MgO by HSE06 -> computed E_gap 6.16 eV [expt.: band gap 7.6 eV]
tetragonal Sr2ZrNbO6 in P4/mmm by SevenNet-l3i5 (machine-learned potential) -> Voigt–Reuss–Hill shear modulus 69.78 GPa, E_Hill 182.0 GPa, ν_VRH 0.304, vL (polycrystal) 6.824 km s⁻¹, polycrystalline shear wave velocity 3.622 km s⁻¹, Debye temperature derived from elastic moduli 497.5 K
orthorhombic Ba3HfTi2O9 in Amm2 by SCAN (remark: doubtful) -> harmonic mean of the directional hole effective masses 1.452 m_0
LiZr2S4 in C2/m, -2.4% biaxial strain in the (100) plane by PET-OMat-S (machine-learned potential) -> strain energy Es 11.98 meV/atom, average of the two in-plane principal stresses (tension taken as positive) -3.991 GPa
tetragonal Au4NCl in I-4m2, at 8 gigapascals by r2SCAN -> cell volume per atom 17.3 Å³ per atom
monoclinic ordered Hf0.5Ti0.5S2 in Pc by PBE -> harmonic mean of the directional hole effective masses 0.395 m_0
monoclinic AgCuO2 in C2/m by PBE+rVV10L -> cell volume per atom 12.3 Å³ per atom [expt.: AgCuO2 (R-3m): volume 12.39 Å³/atom (diffraction)]
rhombohedral Sc2BiFeO6 in R3 by PET-OMat-S (machine-learned potential) -> cell volume per atom 12.5 Å³ per atom
orthorhombic NbTi3Si8 in Pmm2 by rSCAN (remark: doubtful: the average over energy may be far from the value at the Fermi level itself, and can even change the other way) -> near-Fermi-level density of states (DOS, window half-width ≈ 0.4 eV) 0.299 states/eV per atom
rocksalt HfC, under biaxial strain of +0.5% in the (110) plane by WC -> near-Fermi-level density of states (DOS, window half-width ≈ 0.2 eV) 0.145 states/eV per atom
η-Cu2In in P6_3/mmc by vdW-DF-C09 -> near-Fermi-level density of states (DOS, window half-width ≈ 0.2 eV) 0.186 states/eV per atom
Sn2SSe3 in P3m1 by optB88-vdW -> formation energy -0.12 eV/atom
Cu2WS2Se2 in P2, +3% uniaxial strain along [010] by rev-vdW-DF2 (remark: doubtful) -> tension-positive uniaxial stress 2.700 GPa
antiperovskite Ca3PbO in Pm-3m, at 1 GPa by PW91 -> B0 59 GPa
cubic CoZrF6 in Fm-3m by PBEsol -> near-Fermi-level density of states (DOS, window half-width ≈ 0.2 eV) 0.929 states/eV per atom, electron spin polarization in an energy window around EF -100 %, largest on-site spin moment 2.562 μB
Sb2Te3 in R-3m by PET-OMAD-S+D3(BJ) (machine-learned potential) -> B0 48 GPa [expt.: bulk modulus 40 GPa (equation of state with B' = 4.0)]
hexagonal ordered W0.5Mo0.5S2 in P-6m2, uniaxial strain ε = +1% along [11-20] by GW (G₀W₀@PBE) -> computed E_gap 1.26 eV [expt.: unstrained W0.5Mo0.5S2 (alloy, P63/mmc): band gap 1.4 eV (photoluminescence at ambient conditions)]
tetragonal Li2SrGeS4 in I-42m by PBE -> computed minimum vertical band gap 2.072 eV [expt.: band gap 3.75 eV (tetragonal)]
L12 AuAg3 in Pm-3m by PET-OMAD-S (machine-learned potential) -> cell volume per atom 16.6 Å³ per atom
rhombohedral ordered Sc0.5Al0.5N in R-3m, uniaxial [11-20] strain of +3%, laterally clamped by PBEsol (remark: without LO-TO splitting) -> top zone-centre optical mode 658 1/cm
hexagonal Fe2CoPd in P-6m2 by LDA -> net spin moment 1.79 Bohr magnetons per atom
rhombohedral CuHFCl in R3m by PET-MAD-S 1.6+D3(BJ) (machine-learned potential) -> cell volume per atom 17.0 Å³ per atom
monoclinic Sc2In2AlN5 in C2/m, uniaxial strain ε = +0.75% along [010] by PBEsol -> harmonic mean of the directional hole effective masses 0.710 m_0, strain energy Es 0.592 meV/atom, tension-positive uniaxial stress 2.420 GPa
GaAlB2N4 in Amm2 by PBEsol -> formation energy -0.89 eV/atom